monoclinic ordered MnBr1.5Cl0.5 (C2/m, #12) by r2SCAN+U+rVV10 -> calculated smallest direct gap 3.51 eV
monoclinic SnTeS4 (P2/m, #10) by r2SCAN+rVV10 -> calculated smallest direct gap 1.30 eV, calculated band gap in the presence of spin-orbit coupling 0.86 eV
ZnO2 (Pa-3) by r²SCAN -> calculated smallest direct gap 3.02 eV
monoclinic Cu3Co(PO4)4 (Pm, #6) by r²SCAN -> calculated smallest direct gap 0.09 eV
orthorhombic Sc2Mo3O12 (Pbcn, #60) by r²SCAN -> calculated smallest direct gap 4.14 eV
monoclinic CrH2P3O10·2H2O (P2/c, #13) by r2SCAN+U+rVV10 -> calculated smallest direct gap 3.83 eV
olivine Mn2GeS4 by r²SCAN -> calculated smallest direct gap 1.14 eV
orthorhombic BaV6O11 (Cmcm, #63) by r2SCAN+U -> calculated smallest direct gap 0.40 eV
trigonal RbKPb2As2 (P3m1, #156) by r2SCAN+rVV10 -> calculated smallest direct gap 0.75 eV, calculated band gap in the presence of spin-orbit coupling 0.35 eV
cubic WO3 (Pm-3m, #221) by r²SCAN -> calculated smallest direct gap 2.03 eV, calculated band gap in the presence of spin-orbit coupling 0.75 eV; vs experiment: WO3 (P21/c): smallest direct gap = 3.5 eV (direct optical gap, photoelectrochemical); WO3 (phase not stated): band gap = 2.7 eV (indirect, approximate)
tetragonal In2IrO6 (P42/mnm, #136) by r²SCAN -> calculated smallest direct gap 0.22 eV
rhombohedral CoZrF6 (R-3m, #166) by r2SCAN+U -> calculated smallest direct gap 4.05 eV
C-type Gd2O3 by r²SCAN -> calculated smallest direct gap 3.95 eV; vs experiment: Gd2O3 (C2/m): optical gap = 5.1 eV (roughly, at an unstated temperature, by electron energy-loss spectroscopy, on a thinned polycrystal)
scheelite SrWO4 (I41/a, #88) by r²SCAN -> calculated smallest direct gap 4.97 eV, calculated band gap in the presence of spin-orbit coupling 4.92 eV
Al4SnO7 (Pmn21) by r²SCAN -> calculated smallest direct gap 4.40 eV, calculated band gap in the presence of spin-orbit coupling 3.95 eV
triclinic Pb4BiO4(PO4) (P-1, #2) by r2SCAN+rVV10 -> calculated smallest direct gap 2.96 eV, calculated band gap in the presence of spin-orbit coupling 2.78 eV
monoclinic C10Cl8 (P21/c, #14) by r2SCAN+rVV10 -> calculated smallest direct gap 2.32 eV
LaCuS2 (P21/c) by r²SCAN -> calculated smallest direct gap 1.53 eV
Y2GeBr2 (R-3m) by r2SCAN+rVV10 -> calculated smallest direct gap 0.78 eV
chalcopyrite CdSiAs2 (I-42d) by r²SCAN -> calculated smallest direct gap 1.09 eV; vs experiment: band gap = 1.55 eV
rhombohedral BaNiF6 (R-3m, #166) by r2SCAN+U -> calculated smallest direct gap 2.40 eV
C6H7N3O3 (P212121) by r2SCAN+rVV10 -> calculated smallest direct gap 4.02 eV
orthorhombic YAgZrS4 (Imma, #74) by r²SCAN -> calculated smallest direct gap 0.89 eV
monoclinic Fr2ZrW3O12 (C2, #5) by r²SCAN -> calculated smallest direct gap 3.42 eV, calculated band gap in the presence of spin-orbit coupling 3.35 eV, calculated minimum direct band gap with spin-orbit coupling 3.37 eV
PuBr2F (P63/mmc) by r2SCAN+rVV10 -> calculated smallest direct gap 0.63 eV, calculated band gap in the presence of spin-orbit coupling 0.54 eV
MgCdTe2 (R3m) by r2SCAN+rVV10 -> calculated smallest direct gap 1.85 eV, calculated band gap in the presence of spin-orbit coupling 1.59 eV
orthorhombic SrMg2O3 (Immm, #71) by r²SCAN -> calculated smallest direct gap 4.09 eV
As2Se2S (C2/m) by r2SCAN+rVV10 -> calculated smallest direct gap 0.94 eV
MgV2O5 (Cmcm) by r2SCAN+U -> calculated smallest direct gap 2.29 eV
monoclinic Y2WO6 (P2/c, #13) by r²SCAN -> calculated smallest direct gap 3.80 eV, calculated band gap in the presence of spin-orbit coupling 3.71 eV
LaSiP3 (P21/c) by r²SCAN -> calculated smallest direct gap 1.18 eV
tetragonal ordered BeSe0.5S0.5 (I-42d, #122) by r²SCAN -> calculated smallest direct gap 3.27 eV